DFT results

LDA gives monoclinic bismuth diselenide (space group C2/m, monoclinic) (remark: doubtful) a conduction-band effective mass of 0.18 m₀.

GAM gives tetragonal FeRu₂ (space group I4/mmm, tetragonal) a heat of formation of 0.1 eV/atom.

r2SCAN+SOC predicts that rhombohedral Hf₂V₃Rh (space group R3̄m, rhombohedral) has a density of states within about 0.2 eV of the Fermi energy of 0.576 states/eV per atom.

r²SCAN predicts that tetragonal Ni₂AuCuIn₈ (space group P422, tetragonal) has an average volume per atom of 20 Å³ per atom.

PBEsol predicts that Cd5Hg3S8 (space group P3m1) (P3m1 order with 25% unlike pairs) has a strong optical absorption onset E_onset at 10 μm⁻¹ of 2.203 eV, a spectral reflectance at 589 nm of 23.45 %, a real refractive index (589 nm) of 2.801, an imaginary part of the refractive index at 589 nm of 0.434, a real refractive index (193 nm) of 2.517 and an imaginary part of the refractive index at 193 nm of 1.953.

In the lab, LiBr (Fm-3m) shows a highest zone-centre phonon of 170 cm⁻¹ (film, far-infrared transmission). PBEsol gives wurtzite LiBr (space group P63mc) (at 1.5 GPa) (remark: without LO-TO splitting) a highest Γ-point phonon frequency of 360 cm-1.

LDA gives monoclinic Ga₅AlSb₄As₂ (space group Cm, monoclinic) (remark: doubtful: it includes the strain energy of another functional's geometry) a heat of formation of -0.2 eV/atom.

HSE06 predicts that tetragonal Ti₄CoAg₃ (space group P4/mmm, tetragonal) has an average volume per atom of 16 Å³ per atom.

r²SCAN predicts that monoclinic Sr₂CaGa₂As₄ (space group C2/m, monoclinic) (-1.2% biaxial strain in the (001) plane) has a lattice parameter along the a axis of 15.49 Å, a unit-cell edge length b of 4.065 Å, a c-axis length of 7.526 Å, a ρ of 4.845 g/cc, a mean NN distance of 2.667 Å and a shortest Ca–neighbor distance in the first coordination shell of 2.959 Å.

SCAN gives triclinic C₅H₆N₂O₅ (space group P1̄, triclinic) a calculated E_g^dir of 3.011 eV.

LDA gives monoclinic C₁₄H₁₄I₆Sn (space group Cc, monoclinic) (remark: doubtful) a harmonic average of the effective mass of holes over crystal directions of 1.471 m₀.

PBEsol predicts that Ba4Ni (space group Pm-3m) has an average volume per atom of 46 Å³ per atom.

LDA predicts that hexagonal ZnPd₂In (space group P6₃/mmc, hexagonal) has a relative energy vs. the Fm3̄m polymorph of 164.3 meV atom⁻¹.

r²SCAN gives monoclinic Ag₄SiCS₆ (space group Pm, monoclinic) a calculated E_g^dir of 0.591 eV.

MACE-MPA-0 (machine-learned potential) gives rhombohedral SiGe₈C (space group R3m, rhombohedral) a Voigt–Reuss–Hill shear modulus of 35.01 GPa, a Hill Young's modulus E_H of 89.74 GPa, a second-order elastic constant C11 of 122.6 GPa, a second-order elastic constant C12 of 46.45 GPa, a second-order elastic constant C13 of 36.93 GPa and a second-order elastic constant C33 of 130.5 GPa.

r2SCAN+rVV10 predicts that rhombohedral PoSe₂ (space group R3̄m, rhombohedral) (+3% uniaxial strain along [1-100], other dimensions held) has a calculated bandgap of 0.5 eV.